Computed values

tetragonal Sr2Al7Si (P-4m2, No. 115), neutral vacant aluminum site (VAl) (site 4 of 5), supercell of 40 atoms by PBEsol → density of states within about 0.4 eV of the Fermi level 0.322 states/eV per atom
rhombohedral ordered Sc0.4Ga0.2Al0.4N (R3m, No. 160), germanium-on-aluminum substitution (GeAl) (site 2 of 2), 1 of 8 replaced by MACE-MPA-0 (machine-learned potential) → substitution energy 3.6 eV
ZrAg4, (110)-cut slab, ≈14-Å-thick layer, film plane {210} in the underlying cubic frame, outermost Ag exchanged for Cu by HSE06 → density of states within about 0.2 eV of the Fermi level 0.330 states/eV per atom
tetragonal TiTaSn (I4/mmm, No. 139), (001) surface, slab thickness = 14.6 Å by TASK → work function 3.6 eV
triclinic Ca2CrN3 (P-1, No. 2) by PET-OMat-S (machine-learned potential) → volume 14 Å³ per atom; vs experiment: volume 13.78 Å³/atom (173 K, diffraction)
Co6Cu (C2/m) by r2SCAN (remark: without LO-TO splitting) → highest zone-center phonon 289 cm⁻¹
monoclinic TlGeF2Br (P21/m, No. 11), two-dimensional structure, 3L by r2SCAN+rVV10 (remark: doubtful: the cell may not be fully relaxed) → calculated smallest direct gap 2.797 eV
hexagonal YRh3Cu2 (P6/mmm, No. 191), neutral vacant yttrium site (VY), 36-atom cell, chemical potentials of the pure elements by HSE06 (remark: doubtful: it includes the strain energy of another functional's geometry) → formation energy 5.7 eV
La2Ni3PtSi4 (P-4m2) by SevenNet-0 (machine-learned potential) → volume 17 Å³ per atom
Ni5Si (Pmmn) by r2SCAN → lattice constant a 3.485 Å, lattice constant b 7.345 Å, lattice constant c 4.895 Å, density 8.522 g/cm³, mean distance to the nearest neighbour 2.422 Å, shortest distance between two atoms 2.397 Å
anti-CdCl2-type Cs2O (R-3m, No. 166), (11-20) surface, slab thickness = 10.3 Å by PBE0@PBE → calculated smallest direct gap 2.825 eV; vs experiment: bulk Cs2O (R-3m): smallest direct gap 2.2 eV (powder, 4.2 K, optical absorption)
cotunnite HfO2, nickel-on-hafnium substitution (NiHf), 1 of 8 replaced by DSH → calculated gap between filled and empty levels 3.278 eV
monoclinic Al6PAs5 (C2, No. 5), (100) surface, slab thickness = 12.0 Å by MACE-MPA-0 (machine-learned potential) → surface energy 0.6 J/m²
rhombohedral Ni2CuAl2 (R3m, No. 160), (11-20) surface, slab thickness = 5.3 Å by PBEsol → density of states within about 0.2 eV of the Fermi level 0.607 states/eV per atom
triclinic Ba2Mg3Si4 (P-1, No. 2), aluminum-on-silicon substitution (AlSi) (site 2 of 4), 1 of 16 replaced by PBEsol → density of states within about 0.4 eV of the Fermi level 0.290 states/eV per atom
tetragonal Sr2Pd4P3 (I-4m2, No. 119), (100) surface, slab thickness = 6.3 Å by PET-OMat-S (machine-learned potential) → surface energy 1.0 J/m²
Ti6Al2O (Fm-3m) by r2SCAN → lattice constant a 8.142 Å
tetragonal Ti4Co5Cu (P4/mmm, No. 123) by HSE06 (remark: doubtful: it includes the strain energy of another functional's geometry) → formation energy 0.0 eV per atom
AgHg2AlTe4 (I-42m) by HSE06 → formation energy -0.4 eV per atom
orthorhombic CsNaTiO3 (Cmcm, No. 63) by RS-DDH → calculated widest gap near the Fermi level 6.384 eV, calculated gap between filled and empty levels 6.384 eV
Hf2PtS3Se3 (Cm), sheet, 1 layer by rVV10 → ionization energy 5.8 eV
rhombohedral SnSi8C (R3m, No. 160) by HSE06 (remark: doubtful: it includes the strain energy of another functional's geometry) → formation energy 0.3 eV per atom
Sc2InN3 (P4/nmm), (100) surface, 6.4 Å film by r2SCAN → electron affinity 3.5 eV
tetragonal ordered Nb2W2.5Mo0.5 (P4/mmm, No. 123), tantalum-on-niobium substitution (TaNb) (site 1 of 2), 25% Ta doping by r2SCAN → lattice constant a 3.208 Å, lattice constant c 16.11 Å, mean distance from the doped site to its 8 nearest neighbours 2.793 Å, change in volume per atom -0.026 %